DFT results

When In2NbNi12V in I4/mmm is calculated with r2SCAN, the cell volume per atom is 12.0 Å³/atom.

We ran LDA on InBi2 in P6/mmm (-0.8% uniaxial strain along [1-100]) and found that its calculated E_gap is 0.00 eV.

When MgO8SiZn5 in Immm is calculated with WC (remark: doubtful: it includes the strain energy of another functional's geometry), the E_f is -1.83 eV per atom.

We ran MACE-MPA-0+D3(BJ) (machine-learned potential) on Bi2CuNaO2S2 in P-4m2 and found that its lowest optical phonon frequency at Γ (imaginary shown as negative) is 32.88 cm-1.

We ran r2SCANh on LiO3Sb in R-3c and found that its calculated lowest direct bandgap is 3.809 eV.

We ran PBEsol on Cu7In in Fm-3m and found that its DOS within ~0.2 eV of EF is 0.250 states/eV per atom.

When CeLi2In in P4/mmm (+1.5% shear strain between [001] and [100]) is calculated with PBEsol, the DOS within ~0.2 eV of EF is 1.510 states/eV per atom, the average electron speed at the Fermi level is 2.078 10⁵ m/s, the strain energy per atom is 0.473 meV atom⁻¹ and the shear component of the stress tensor is 0.487 GPa.

When a free-standing 2D crystal of Bi2GeSe4 is calculated with LDA, the calculated E_gap is 0.00 eV.

We ran rVV10 on AlNi5 in Cmmm and found that its DOS within ~0.2 eV of EF is 1.122 states/eV per atom, its degree of spin polarisation around EF is -46.27 % and its highest spin magnetic moment among all atomic sites is 0.323 μB.

When O2Si in P2_12_12_1 (under biaxial strain of -0.5% in the (001) plane) is calculated with PBEsol, the lattice parameter a is 7.000 angstrom, the b-axis length is 7.099 angstrom, the c is 7.131 angstrom, the density is 2.252 g/cm³, the mean nearest-neighbour distance is 1.620 angstrom and the distance from oxygen to the closest atom in its first coordination shell is 1.620 angstrom. When O2Si (P212121) is measured, a = 7.09, b = 7.22, c = 7.3 Å (diffraction, on the paper's own axes). When unstrained O2Si (β-tridymite, P212121) is measured, the density is 2.239 g/cm³ (428 K).

We ran rev-vdW-DF2 on Al4Ga4S4SeTe3 in P3m1 (ε_[11-20] = -3%, uniaxial) (remark: doubtful) and found that its hole effective mass (harmonic mean over directions) is 0.257 m_e.

When AlSe4V in P2/m is calculated with PBEsol+DMFT, the largest persistent d-electron local moment in the paramagnet is 0.417 μB, the largest unscreened (instantaneous) d-shell local moment is 1.815 μB and the ratio of the quasiparticle effective mass to the band mass is 1.330.

We ran Stillinger-Weber (force field) on CdHgS2 in Pna21 (+0.75% biaxial strain in the (001) plane) and found that its cell volume per atom is 25.2 Å³/atom.

When AsBeCaH in P3m1 (fixed CaBePH cell) is calculated with PBEsol+D3(BJ), the calculated E_gap is 0.94 eV.

We ran PBEsol on Zr2BN in Cmcm and found that its cell volume per atom is 12.6 Å³/atom.

We ran PBEsol+D3(BJ) on antiperovskite Ba3OSn in Pm-3m (external pressure of 2 GPa) and found that its calculated E_gap is 0.00 eV.